Simulation summary

Crystal, Symmetry, Theory, Remark, Result, measured
ψ-In2Au3, -, PBE, doubtful: it includes the strain energy of another functional's geometry, ΔE_f -0.15 eV/atom, -
Te6O11Br2, Cmcm, MACE-MPA-0 (machine-learned potential), -, mean atomic volume 18.4 Å3/atom, volume 16.93 Å³/atom (diffraction)
HfTi2SrO6, R32, vdW-DF-cx, -, net spin moment 0.15 μB/atom, -
columbite titanium(IV) oxide, -, PET-MAD-S 1.6 (machine-learned potential), -, mean atomic volume 10.2 Å3/atom, "TiO2 (P42/mnm): volume 10.39 Å³/atom (300 K, diffraction)"